## CrHfAs2 (P-3m1)
HSEsol results
theoretical bandgap: 0.00 eV

## Ag1 Hf1 Pd1 Rh1 (Pmmm)
DFT-HSE06 results
theoretical bandgap: 0.00 eV

## HfZrTiS6 (R3)
HISS results
theoretical bandgap: 1.72 eV

## Ca1 La1 Li1 S3 (C2/m)
WC results
theoretical bandgap: 1.45 eV

## ordered Ga₀.₈₇₅Al₀.₁₂₅Te (P3m1)
HSE06+D3(BJ) results
theoretical bandgap: 0.67 eV

## AgNbO₃ (silver niobium oxide) (P4mm)
SCAN results
theoretical bandgap: 1.75 eV
experiment: AgNbO3 (perovskite): band gap 2.8 eV

## ordered Sn₀.₄Si₀.₆ (Cm), lattice parameters set to Ge₂Si₃ values
HSE12s results
theoretical bandgap: 0.00 eV

## Cd1 K2 S4 Sn1 (I4̄)
HISS+SOC results
theoretical bandgap: 3.37 eV
experiment: Cd1 K2 S4 Sn1 (monoclinic): band gap 2.2 eV

## Ga2 In1 N3 (I4̄m2), +3% uniaxial deformation along [001], cell otherwise fixed
DFT-HSE06 results
theoretical bandgap: 1.59 eV

## wurtzite-kesterite Ag₂ZnSiS₄
r2SCAN+D3(BJ)-ATM results
theoretical bandgap: 2.25 eV
experiment: optical gap 3.28 eV (at an unstated temperature, by diffuse reflectance spectroscopy)

## RuO₄ (ruthenium(VIII) oxide) (I4̄2m)
MN12-SX results
theoretical bandgap: 4.03 eV

## In3GaN3Sb (Pmm2)
DFT-HSE06 results
theoretical bandgap: 0.00 eV